hexagonal Zn₂Fe₃Ge (P6/mmm) by r²SCAN → volume 14.9 Å³/atom
B20 CoSi (P213) by r2SCAN+rVV10 → volume 10.5 Å³/atom
LuFe4Hf3O12 (P1) by r2SCAN+U → density 8.22 g/cm³, energy above competing phases 71 meV/atom
Gd4C2H2Se (R3m) by r²SCAN → formation energy -0.84 eV/atom
monoclinic Mg(SO₃F)₂·2H₂O (P2₁/c) by the Bethe-Salpeter equation (on r2SCAN's bands) → binding energy of the lowest singlet exciton by the Bethe-Salpeter equation 2.330 eV, height of the first bright exciton above the lowest singlet 1142 meV, separation of the lowest singlet from the first that isn't dark 357 meV, total oscillator strength of the first bright exciton 0.38 per nm³, best-polarised oscillator strength of the first bright exciton 1.1 per nm³, height of the lowest singlet exciton above the lowest triplet 225.7 meV
HfTa2B6 (P63/mmc) by r²SCAN → density 11.97 g/cm³, energy above competing phases 36 meV/atom, cohesive energy 7.42 eV/atom, states at Fermi level 0.25 per eV per atom
orthorhombic AuBa₂As (Pmn2₁) by r²SCAN → volume 33.4 Å³/atom
rhombohedral Fe₄CoO₈ (R3m) by r2SCAN+U → volume 10.9 Å³/atom
InAgRb₂Cl₆ double perovskite (Fm3̄m) by r2SCAN+rVV10 → density 3.65 g/cm³, energy above competing phases 1 meV/atom, cohesive energy 3.21 eV/atom
monoclinic RuTa (P2/m) by GGA-PBE → magnetic moment 0.00 μB/atom
cubic Be₄CoB (F4̄3m) by r²SCAN → density 3.98 g/cm³, cohesive energy 4.24 eV/atom, states at Fermi level 0.08 per eV per atom
triclinic Mo₂CuCl₇ (P1̄) by r2SCAN+rVV10 → density 3.87 g/cm³, energy above competing phases 22 meV/atom, cohesive energy 3.65 eV/atom
Ag3VO4 (I-42m) by GGA-PBE → formation energy -1.08 eV/atom
MnSbO2(OH) (Cc) by r2SCAN+U → largest altermagnetic splitting 0.23 eV, mean altermagnetic splitting 0.047 eV, lead of the best altermagnetic order over the best other 6.2 meV per magnetic atom
La2FeGaO6 (R-3) by r²SCAN → calculated least direct gap 1.43 eV
monoclinic AlFeLi₂O₄ (P2/m) by r2SCAN+U → magnetic moment 0.00 μB/atom
tetragonal calcium diazenide (I4/mmm) by HSE → calculated band gap 0.84 eV
double perovskite Ba2CdWO6 (Fm-3m) by r²SCAN → volume 14.6 Å³/atom
tetragonal Fe₂ZrSi₂ (I4/mmm), non-spin-polarized by r²SCAN → volume 13.6 Å³/atom
NaMoF6 (C2/m) by r2SCAN+U → formation energy -2.80 eV/atom
rhombohedral Zn₁₅Ni₂Ca₂ (R3̄m) by r²SCAN → density 6.74 g/cm³, energy above competing phases 62 meV/atom, cohesive energy 2.07 eV/atom, states at Fermi level 0.30 per eV per atom
trigonal CuLuS₂ (P3m1) by HSEsol → volume 19.2 Å³/atom [experimental value: CuLuS2 (Pnma): volume 20.06 Å³/atom (diffraction)]
LiClO4 (P21/m) by r2SCAN+rVV10 → volume 11.8 Å³/atom [experimental value: LiClO4 (Pnma): volume 11.91 Å³/atom (173 K, diffraction)]
monoclinic LiNaGeO₃ (C2/m) by r²SCAN → shear modulus 85.5 GPa, Young's modulus 209 GPa